Calculated properties

| Crystal | Space group | System | Functional | Remark | Result | experiment |
|---|---|---|---|---|---|---|
| 4H-Au | P63/mmc | - | AM05 | doubtful | mean Fermi velocity ⟨vF⟩ 12.99 10⁵ m/s | - |
| purple plague (AuAl₂) | - | - | CHGNet 0.3.0 (machine-learned potential) | - | polycrystalline longitudinal sound velocity 3.864 km s⁻¹; polycrystalline shear wave velocity 0.801 km s⁻¹; θD from elastic constants 103.0 K | Debye temperature 297 K (CaF2 type, calorimetric, from 1.4-4.2 K heat capacity, low-temperature calorimetry) |
| Au₃Ag₃Sn₂ | Pm | - | PET-OMat-S (machine-learned potential) | - | cell volume per atom 19.6 Å³/atom | - |
| Sr₃BAsO₃ | P6₃/mmc | - | MACE-MPA-0 (machine-learned potential) | - | lowest zone-center optical phonon frequency (negative if imaginary) 63.06 cm-1 | - |
| InGaPAs | R3m | - | PET-MAD-S 1.6 (machine-learned potential) | - | lowest zone-center optical phonon frequency (negative if imaginary) 60.18 cm-1 | - |
| LiAuCl₂ | R3̄m | keeping the LiAgCl₂ lattice | DFT (PBE) | - | calculated Eg (direct) 1.437 eV | - |
| CuCrO₂ | C2/m | biaxial ε∥ = +1%, (001) plane | mBJ | - | highest spin magnetic moment among all atomic sites 2.723 μB | CuCrO2 (R-3m): ordered moment 2.8 μB (for Cr, give or take 0.2, the largest moment of an elliptical helix, at 5 K, by neutron diffraction, on a single crystal) |
| NaMnO₂ | P2/c | biaxial ε∥ = -0.8%, (010) plane | DFT (PBEsol) | - | calculated band gap Eg 1.23 eV | - |
| Sc2CoZn4Pb4 | Pmm2 | - | SevenNet-l3i5 (machine-learned potential) | - | E_form -0.11 eV/atom | - |
| BiFeO3 | R3m | - | DFT-LDA | doubtful: it includes the strain energy of another functional's geometry | E_form -1.33 eV/atom | - |
| NbPtS₄ | P2/m | P = 6 GPa | DFT (PBE) | - | mean density of states in a window of roughly ±0.2 eV centred on EF 0.632 states/eV per atom | - |
| ordered Pt₂Si₀.₅Ge₀.₅ | P6̄m2 | - | DFT (PBEsol) | - | cell volume per atom 15.0 Å³/atom | - |
| Cs2AgCuO2 | C2/m | - | r2SCAN meta-GGA | - | cell volume per atom 28.0 Å³/atom | - |
| ordered Ga₀.₅Al₀.₅N | P3m1 | biaxial ε∥ = +1%, (0001) plane | DFT (PBEsol) | - | directionally averaged hole effective mass (harmonic mean) 0.726 m_e; E_strain 2.870 meV atom⁻¹; mean biaxial stress (tension positive) 4.277 GPa | - |
| InGa₂AlO₆ | R3 | +0.5% uniaxial strain parallel to [0001] | DFT (PBEsol) | - | average transverse strain -0.107 % | - |
| In₂PCl | P6̄m2 | - | rev-vdW-DF2 | - | E_form -0.27 eV/atom | - |
| La₂Sc₂Si₃ | P6̄m2 | - | SCAN | - | calculated band gap Eg 0.00 eV | - |
| Mn3FeSi4 | R3 | - | DFT (PBEsol) | - | magnetization M 0.34 μ_B/atom | - |
| ordered MgSe₀.₂₅Te₀.₇₅ | P3m1 | -1.5% (0001) biaxial strain, out-of-plane dimension fixed | DFT-LDA | - | lowest zone-center optical phonon frequency (negative if imaginary) 26.31 cm-1; average high-frequency dielectric constant 5.495 | - |
| MgZnSi₂O₆ | Cm | - | DFT (PBEsol) | - | cell volume per atom 10.2 Å³/atom | - |
| Pb2Se2VO8Cl | P21 | - | RPBE | doubtful | electron band mass 1.86 m_e | - |
| 2H-WSe₂ | P6₃/mmc | biaxial ε∥ = -3%, (0001) plane | PBE+D3(BJ) | - | E_strain 28.15 meV atom⁻¹; mean biaxial stress (tension positive) -7.905 GPa | - |
| Pb2CdSn2Te5 | P4mm | - | DFT-LDA | doubtful: it includes the strain energy of another functional's geometry | E_form -0.12 eV/atom | - |
| Pb₄Zr₂Sb₂O₁₃ | Imm2 | - | GLLB-SC | - | electron band mass 0.40 m_e | - |
| Sc₂AlN₃ | I4/mmm | biaxial ε∥ = +1.2%, (110) plane | PET-OMat-S+D3(BJ) (machine-learned potential) | - | E_strain 4.209 meV atom⁻¹; mean biaxial stress (tension positive) 5.244 GPa | - |
| KCo2SbAs | I4mm | -0.75% uniaxial strain along [001] | PBE+rVV10L | - | calculated band gap Eg 0.00 eV | - |
| HfMoTi₂O₈ | Cmmm | - | HSE06 hybrid DFT | - | highest spin magnetic moment among all atomic sites 1.044 μB | - |
| InAlPBi | Pmm2 | - | DFT (PBE) | - | B0 49 GPa | - |
| KMnTa2O7 | Pmc21 | - | PBE+U | - | cell volume per atom 13.7 Å³/atom | - |
| BaCoSnTe₄ | I4̄ | - | MS2 | doubtful: it includes the strain energy of another functional's geometry | E_form -0.56 eV/atom | - |
| beta-LiAlO₂ | - | - | DFT (PBEsol) | - | E_form -2.80 eV/atom | LiAlO2 (P41212): formation enthalpy -1190 kJ/mol (298 K, Kubaschewski's thermochemical tables) |
| In2PAs | Pmn21 | - | PET-OMat-S+D3(BJ) (machine-learned potential) | - | θD from elastic constants 258.9 K | - |